rVV10 predicts that GeAlSbSe (P3m1, #156) has an average volume per atom of 28.4 Å³ per atom.

r2SCAN+D3(BJ)-ATM+SOC gives the Sr-Pd-Al compound Sr2PdAl (R3m, #160) an average volume per atom of 34.0 Å³ per atom.

DFT-HSE06 gives Mg2ZrTiO6 (C2/m) a formation energy of -3.08 eV/atom.

DFT (LDA) predicts that SnZnSe2 (tin zinc selenide) (R3m, #160) (at a pressure of 1 GPa) has a calculated VBM–CBM gap of 0.41 eV.

DFT-PBEsol predicts that KBeAs (P-6m2) has a lowest zone-center optical phonon frequency (negative if imaginary) of 107.0 cm^-1.

DFT-r2SCAN predicts that HfTa2Ge2Si4 (C222, #21) has an EPC constant λ of 0.268 and a 300 K electron mean free path of 16.26 nm.

DFT-HSE06 gives Ca3SeC3 (P-6m2, #187) (-2.25% [0001] uniaxial strain, lateral dimensions fixed) a lowest zone-center optical phonon frequency (negative if imaginary) of 89.12 cm^-1.

r2SCAN+D3(BJ) predicts that ordered Al0.5In0.5SiS3 (Cm, #8) (ε_[100] = +1.2%, uniaxial) has a lattice parameter a of 12.27 angstrom, a unit-cell parameter b of 3.463 angstrom, a c-axis lattice parameter of 9.864 angstrom, a density ρ of 3.094 g/cm^3, an average nearest-neighbor distance of 2.216 angstrom and a distance from indium to the closest atom in its first coordination shell of 2.648 angstrom.

WC predicts that CsNa2BiBr6 (cesium sodium bismuth bromide) (R3, #146) (-2.4% isotropic strain within the (0001) plane) has an average volume per atom of 34.4 Å³ per atom.

optB86b-vdW predicts that Mg4SnS4Te (R3m, #160) has a conduction-band effective mass of 0.37 m_0.

DFT-PBEsol gives ordered InAs0.4Sb0.6 (R-3m, #166) an elastic modulus C33 of 79.99 GPa, an elastic modulus C44 of 35.11 GPa, a νH of 0.334, a longitudinal acoustic velocity (polycrystalline average) of 3.598 km/s, a shear sound speed (polycrystalline) of 1.796 km/s and a θD from the mean sound velocity of 203.9 K.

DFT-PBEsol predicts that the Ti-V-Mo-Cu compound TiVMoCu (F-43m, #216) has an incompressibility of 189 GPa.

DFT-PBEsol predicts that ordered Hf0.2Zr0.8 (Immm, #71) (remark: doubtful: the cells may differ in a second way, such as a distortion that only some of them made, so their differences needn't come from the stated change) has a density of electronic states g(E) within roughly 0.2 eV on either side of the Fermi level of 0.916 states/eV per atom.

HISS+SOC gives Heusler HfPd2Sn an average volume per atom of 17.5 Å³ per atom.

SevenNet-l3i5 (machine-learned potential) gives the Ni-Pd-In compound Ni2PdIn (P4/mmm, #123) a VRH shear modulus G of 51.14 GPa, a Hill Young's modulus EH of 136.4 GPa, an elastic modulus C11 of 187.6 GPa, an elastic modulus C12 of 123.1 GPa, an elastic modulus C13 of 111.2 GPa and an elastic modulus C33 of 169.8 GPa.

DFT-PBEsol gives Ca4Zn4Si3Ge (Imm2) a longitudinal acoustic velocity (polycrystalline average) of 5.500 km/s, a shear sound speed (polycrystalline) of 3.396 km/s and a θD from the mean sound velocity of 407.4 K.

PBEsol+SOC gives YRhCoP2 (I-4m2) (remark: not the ground state) a magnetic moment per atom of 0.19 μB/atom.

DFT (LDA) gives HfRuSi (hafnium ruthenium silicide) (Pnma, #62) an average volume per atom of 15.2 Å³ per atom.

DFT-PBEsol predicts that Y6Ge3Se2S (C2/m) (+1.5% biaxial strain in the (001) plane, other dimensions held) (remark: without LO-TO splitting) has a highest phonon wavenumber at q = 0 (without LO–TO splitting) of 214 cm^-1.

AM05 predicts that InRhTe2 (indium rhodium telluride) (R-3m, #166) has a formation energy of -0.12 eV/atom.

rVV10 predicts that SeAs2O6F2 (P-3, #147) has an average volume per atom of 14.5 Å³ per atom.

SCAN gives HfSn3S3Se5 (P3m1, #156) (remark: doubtful: it includes the strain energy of another functional's geometry) a formation energy of -0.69 eV/atom.

HISS gives ScRhNiIn (F-43m) an average volume per atom of 15.7 Å³ per atom.

DFT-PBEsol predicts that alpha-silver aluminum oxide has an average volume per atom of 11.0 Å³ per atom. Experimentally, AgAlO2 (P63/mmc) has a volume of 11.09 Å³/atom (diffraction).

MACE-MPA-0 (machine-learned potential) gives B2 cobalt monoaluminide (remark: without LO-TO splitting) a highest phonon wavenumber at q = 0 (without LO–TO splitting) of 289 cm^-1.

MS-B86bl gives TlKHgTe (thallium potassium mercury telluride) (F-43m, #216) a hole effective mass (harmonic mean over directions) of 1.124 m_0.

DFT (LDA) predicts that MgLa2TiO6 (C2/m) (+2.4% uniaxial strain along [001], other dimensions held) has a calculated VBM–CBM gap of 3.02 eV.

DFT (LDA) predicts that c-trihafnium tetranitride has a calculated smallest direct gap of 0.903 eV. Experiment gives it a band gap of 1.8 eV (at an unstated temperature, by x-ray absorption and emission).

r2SCAN+rVV10 predicts that ordered In0.625Al0.375As (R3m, #160) (remark: doubtful: it includes the strain energy of another functional's geometry) has a formation energy of -0.43 eV/atom.

DFT-PBEsol predicts that the Fe-Ga compound Fe2Ga (I4/mcm, #140) has a density of electronic states g(E) within roughly 0.2 eV on either side of the Fermi level of 0.700 states/eV per atom, a spin polarization around the Fermi energy of -45.21 % and a maximum spin magnetic moment on a single atom of 2.361 Bohr magnetons.

DFT-r2SCAN predicts that the Mg-Hg-Rh-Ni compound MgHg3RhNi (C2/m, #12) has an incompressibility of 93 GPa.

DFT-HSE06 gives IrCoNi2Si2 (iridium cobalt nickel silicide) (P4mm, #99) a magnetic moment per atom of 0.29 μB/atom.